{"formula": "Ti6VMn2", "sg": "C2/m", "xc": "r2SCAN", "largest spin moment within a sphere [μB]": 2.90}
{"formula": "TaVRhPt", "sg": "Pmmm", "xc": "r2SCAN", "largest spin moment within a sphere [μB]": 1.40}
{"formula": "Cs2Mn(SO4)F3", "sg": "P2_1/c", "xc": "r2SCAN+U", "largest spin moment within a sphere [μB]": 3.27, "mean spin splitting in the top 1 eV of filled states [eV]": 0.002, "mean spin splitting in the bottom 1 eV of empty states [eV]": 0.001, "best other order less best altermagnet [meV per magnetic atom]": 0.0}
{"formula": "GdNi2P2", "sg": "I4/mmm", "xc": "r2SCAN", "largest spin moment within a sphere [μB]": 7.03}
{"formula": "Mn2Co", "sg": "Pnma", "xc": "r2SCAN", "largest spin moment within a sphere [μB]": 3.43, "mean spin splitting in the top 1 eV of filled states [eV]": 0.054, "mean spin splitting in the bottom 1 eV of empty states [eV]": 0.062, "largest spin polarisation of a current [%]": 20, "best other order less best altermagnet [meV per magnetic atom]": 59}
{"formula": "Rb3Ce2US6", "sg": "C2/m", "xc": "r2SCAN+rVV10", "largest spin moment within a sphere [μB]": 2.56}
{"formula": "PbCuTe2O7", "sg": "Pbcm", "xc": "r2SCAN+U", "largest spin moment within a sphere [μB]": 0.71, "best other order less best altermagnet [meV per magnetic atom]": -13}
{"formula": "Ti3AuZn2", "sg": "P4/mmm", "xc": "r2SCAN", "largest spin moment within a sphere [μB]": 0.79}
{"formula": "BiIn2RuO8", "sg": "Cmmm", "xc": "r2SCAN", "largest spin moment within a sphere [μB]": 0.55}
{"formula": "AgIrF7", "sg": "Pnma", "xc": "r2SCAN", "largest spin moment within a sphere [μB]": 0.92, "best other order less best altermagnet [meV per magnetic atom]": -8.5}
{"formula": "UAl3", "sg": "Pm-3m", "xc": "r2SCAN", "largest spin moment within a sphere [μB]": 2.31}
{"formula": "TiCrAs2", "sg": "P-3m1", "xc": "r2SCAN", "largest spin moment within a sphere [μB]": 2.89}
{"formula": "Ca(O2)2 (calcium superoxide)", "sg": "P2/m", "xc": "r2SCAN+rVV10", "largest spin moment within a sphere [μB]": 0.55}
{"formula": "Li3Pa3HfSe8", "sg": "R-3m", "xc": "r2SCAN", "largest spin moment within a sphere [μB]": 1.27}
{"formula": "Mn2IrSi", "sg": "I-4m2", "xc": "r2SCAN", "largest spin moment within a sphere [μB]": 3.48}
{"formula": "Ti2CoIr2CuGa2", "sg": "P-4m2", "xc": "r2SCAN", "largest spin moment within a sphere [μB]": 1.57}
{"formula": "In2VCl2F2", "sg": "C2/m", "xc": "r2SCAN+U+rVV10", "largest spin moment within a sphere [μB]": 2.20}
{"formula": "CoRuAsO6", "sg": "P-31c", "xc": "r2SCAN+U", "largest spin moment within a sphere [μB]": 2.64, "best other order less best altermagnet [meV per magnetic atom]": -36}
{"formula": "CePdIn4", "sg": "Cmcm", "xc": "r2SCAN", "largest spin moment within a sphere [μB]": 1.05}
{"formula": "Y3CoGa3", "sg": "C2/m", "xc": "r2SCAN", "largest spin moment within a sphere [μB]": 1.54}
{"formula": "Cr3SnN", "sg": "P-4m2", "xc": "r2SCAN", "largest spin moment within a sphere [μB]": 2.69}
{"formula": "Sr3Pb3Cu3O8Cl", "sg": "Pm", "xc": "r2SCAN+U+rVV10", "largest spin moment within a sphere [μB]": 0.58}
{"formula": "V2Rh5Ga", "sg": "Pbam", "xc": "r2SCAN", "largest spin moment within a sphere [μB]": 0.78, "best other order less best altermagnet [meV per magnetic atom]": -17}
{"formula": "MnRuAs", "sg": "Pnma", "xc": "r2SCAN", "largest spin moment within a sphere [μB]": 3.96, "best other order less best altermagnet [meV per magnetic atom]": -62}
{"formula": "Ti7In5", "sg": "C2/m", "xc": "r2SCAN", "largest spin moment within a sphere [μB]": 0.99}
{"formula": "CaNi3(P2O7)2", "sg": "P2_1/c", "xc": "r2SCAN+U", "largest spin moment within a sphere [μB]": 1.74, "mean spin splitting in the top 1 eV of filled states [eV]": 0.014, "mean spin splitting in the bottom 1 eV of empty states [eV]": 0.003, "best other order less best altermagnet [meV per magnetic atom]": 0.6, "experimental value": "ordered moment = 1.98 μB (monoclinic trimer chain, for Ni, 1.5 K, powder neutron diffraction)"}
{"formula": "TiVTe4", "sg": "C2/m", "xc": "r2SCAN+rVV10", "largest spin moment within a sphere [μB]": 1.68}
{"formula": "AgCrGeSe3", "sg": "Cmcm", "xc": "r2SCAN", "largest spin moment within a sphere [μB]": 2.89, "mean spin splitting in the top 1 eV of filled states [eV]": 0.042, "mean spin splitting in the bottom 1 eV of empty states [eV]": 0.052, "best other order less best altermagnet [meV per magnetic atom]": 0.7}
{"formula": "CeRu2Al10", "sg": "Cmcm", "xc": "r2SCAN", "largest spin moment within a sphere [μB]": 0.80, "experimental value": "ordered moment = 0.34 μB (YbFe2Al10 type, for Ce, antiferromagnetic ordered moment, neutron diffraction)"}
{"formula": "CrAlGe", "sg": "Fdd2", "xc": "r2SCAN", "largest spin moment within a sphere [μB]": 2.72, "mean spin splitting in the top 1 eV of filled states [eV]": 0.101, "mean spin splitting in the bottom 1 eV of empty states [eV]": 0.078, "largest spin polarisation of a current [%]": 7, "best other order less best altermagnet [meV per magnetic atom]": 65}
{"formula": "CaMn2Bi2", "sg": "P-3m1", "xc": "r2SCAN+rVV10", "largest spin moment within a sphere [μB]": 4.31, "experimental value": "ordered moment = 3.85 μB (trigonal CaAl2Si2-type, for Mn, neutron diffraction)"}
{"formula": "Hf5Mn4Rh", "sg": "P4/mmm", "xc": "r2SCAN", "largest spin moment within a sphere [μB]": 3.01}